{"compound": "CuAu-ordered silver indium selenide", "system": "+3% (110) biaxial strain", "measured": "unstrained AgInSe2 (I-42d): volume = 27.27 Å³/atom (diffraction)", "method": "r²SCAN+rVV10", "mean atomic volume [Å3/atom]": 28}
{"compound": "manganese titanate", "space_group": "R3c", "measured": "ordered moment = 3.9 μB (for Mn, 2 K, neutron diffraction)", "method": "DFT (PBEsol)", "maximum site-projected spin moment [μ_B]": 4.068}
{"compound": "YSc₂InN₄", "space_group": "I4̄m2", "system": "-0.75% (001) biaxial strain", "method": "DFT (r2SCAN)", "mean atomic volume [Å3/atom]": 12}
{"compound": "MnPd", "space_group": "P4/mmm", "measured": "MnPd (CuAuI type, P4/mmm): ordered moment = 4.4 μB (for Mn, 298 K, neutron diffraction)", "method": "DFT (PBE)", "density of electronic states g(E) within roughly 0.4 eV on either side of the Fermi level [states/eV per atom]": 0.487, "maximum site-projected spin moment [μ_B]": 3.615}
{"compound": "manganese(III) sulfide", "space_group": "R3̄c", "method": "DFT (PBE)", "remark": "not the ground state; doubtful", "density of electronic states g(E) within roughly 0.2 eV on either side of the Fermi level [states/eV per atom]": 0.383, "spin polarization near the Fermi level [%]": -89.20}
{"compound": "GeHfO₄", "space_group": "P6₃mc", "method": "DFT (LDA)", "remark": "doubtful", "orientationally averaged effective hole mass (harmonic average) [m₀]": 2.956}
{"compound": "B2NP", "space_group": "P-6m2", "method": "SevenNet-l3i5+D3(BJ) (machine-learned potential)", "remark": "doubtful: it relaxed to a cell whose proportions differ from the given one's by over 8%", "mean atomic volume [Å3/atom]": 11}
{"compound": "CdFeTe₂", "space_group": "P4̄m2", "method": "DFT (PBEsol)", "remark": "doubtful", "density of electronic states g(E) within roughly 0.4 eV on either side of the Fermi level [states/eV per atom]": 0.722}
{"compound": "Sr₂BiNbO₆", "space_group": "Pmm2", "system": "at a pressure of 8 GPa", "method": "DFT (PBEsol)", "calculated lowest direct band-gap energy E_dir [eV]": 1.054}
{"compound": "YGaAlN₃", "space_group": "Cm", "system": "[100] axis strained uniaxially by -1.5%", "method": "DFT (PBE)", "remark": "without LO-TO splitting", "highest phonon wavenumber at q = 0 (without LO–TO splitting) [1/cm]": 706}
{"compound": "B2 NbRu", "space_group": "Pm-3m", "method": "DFT (PBE)", "density of electronic states g(E) within roughly 0.2 eV on either side of the Fermi level [states/eV per atom]": 1.634, "average band velocity magnitude at E_F [10⁵ m/s]": 3.131}
{"compound": "SnPtTe₄", "system": "isolated sheet", "method": "hybrid DFT (HSE06)", "CBM depth below vacuum [eV]": 4.8}
{"compound": "Nb₂VRe", "space_group": "P2/m", "system": "[010] axis strained uniaxially by -1%", "method": "DFT (PBEsol)", "density of electronic states g(E) within roughly 0.2 eV on either side of the Fermi level [states/eV per atom]": 0.743, "average band velocity magnitude at E_F [10⁵ m/s]": 5.180, "energy difference ΔE with respect to the unstrained lattice [meV per atom]": 1.060, "uniaxial stress (tension positive) [GPa]": -2.168}
{"compound": "C₂Ge₃Si₇", "space_group": "Cm", "method": "DFT (r2SCAN)", "formation energy from the elements [eV per atom]": 0.5}
{"compound": "NbW₂C₃", "space_group": "P6̄2m", "system": "at a pressure of 10 GPa", "method": "DFT (PBEsol)", "mean atomic volume [Å3/atom]": 10}
{"compound": "cubic hafnium oxide", "space_group": "Fm3̄m", "measured": "volume = 11.15 Å³/atom (diffraction)", "method": "DFT (PBEsol)", "remark": "doubtful", "mean atomic volume [Å3/atom]": 11}
{"compound": "cesium hexafluorotitanate", "space_group": "P3̄m1", "system": "[11̄00] axis strained uniaxially by -2.4%", "measured": "unstrained Cs2TiF6 (P-3m1): volume = 18.59 Å³/atom (295 K, diffraction)", "method": "DFT (PBEsol)", "mean atomic volume [Å3/atom]": 18}
{"compound": "selenium", "space_group": "C2/m", "method": "DFT (LDA)", "remark": "doubtful", "density of electronic states g(E) within roughly 0.2 eV on either side of the Fermi level [states/eV per atom]": 0.173}
{"compound": "Ru₄SiGe₃", "space_group": "R3", "system": "at the lattice parameters of Co₄SiGe₃", "method": "SevenNet-l3i5 (machine-learned potential)", "bulk modulus B [GPa]": 379}
{"compound": "Sn₃SiGe₄", "space_group": "P3m1", "method": "DFT (PBEsol)", "density of electronic states g(E) within roughly 0.2 eV on either side of the Fermi level [states/eV per atom]": 0.184}
{"compound": "orthorhombic Ba2SiO4", "space_group": "Pnma", "system": "at 8 GPa", "method": "HSE06@PBE", "calculated bandgap [eV]": 6.7}
{"compound": "sodium oxide", "space_group": "Pn3̄m", "system": "at the lattice parameters of Ag₂O", "method": "hybrid DFT (HSE06)", "calculated lowest direct band-gap energy E_dir [eV]": 1.959}
{"compound": "GaAl₂As₃", "space_group": "P3m1", "system": "at the lattice parameters of GaAl₂P₃", "method": "SevenNet-0 (machine-learned potential)", "bulk modulus B [GPa]": 104}
{"compound": "BaPbTi₂O₆", "space_group": "Pm", "method": "DFT (PBE)", "remark": "doubtful: it includes the strain energy of another functional's geometry", "formation energy from the elements [eV per atom]": -2.9}
{"compound": "BaSrZr₂O₆", "space_group": "P4/mmm", "method": "DFT (PBEsol)", "calculated bandgap [eV]": 3.2}
{"compound": "rock-salt BaS", "space_group": "Fm-3m", "measured": "highest zone-centre phonon = 150 cm⁻¹ (infrared reflection TO mode)", "method": "DFT (PBEsol)", "remark": "without LO-TO splitting", "highest phonon wavenumber at q = 0 (without LO–TO splitting) [1/cm]": 145}
{"compound": "hafnium silicate", "space_group": "F222", "measured": "HfSiO4 (hafnon (zircon structure), I41/amd): formation enthalpy = -2050.6 kJ/mol (298 K, drop solution calorimetry)", "method": "DFT (PBE)", "formation energy from the elements [eV per atom]": -3.1}
{"compound": "In₄P₃N", "space_group": "P4̄3m", "method": "DFT (LDA)", "remark": "doubtful", "density of electronic states g(E) within roughly 0.2 eV on either side of the Fermi level [states/eV per atom]": 0.037}
{"compound": "cubic molybdenum trioxide", "system": "at the lattice parameters of OsO₃", "method": "DFT (PBE)", "remark": "doubtful", "stiffness matrix element C11 [GPa]": 612.1, "ν_H": 0.293, "longitudinal acoustic velocity (polycrystalline average) [km/s]": 9.483}
{"compound": "ScCo₆InN₂", "space_group": "P4/mmm", "method": "PET-OMat-S (machine-learned potential)", "G_H [GPa]": 80.80, "Hill-averaged Young's modulus [GPa]": 209.6, "stiffness matrix element C11 [GPa]": 291.0, "stiffness matrix element C12 [GPa]": 112.5, "stiffness matrix element C13 [GPa]": 112.8, "stiffness matrix element C33 [GPa]": 289.5}
{"compound": "WMoNi₂", "space_group": "Pmm2", "method": "PET-OMat-S (machine-learned potential)", "mean atomic volume [Å3/atom]": 13}
{"compound": "Sr₂ZrTiO₆", "space_group": "I4/m", "system": "+1.5% (001) biaxial strain, out-of-plane dimension fixed", "method": "DFT (PBE)", "calculated bandgap [eV]": 2.5}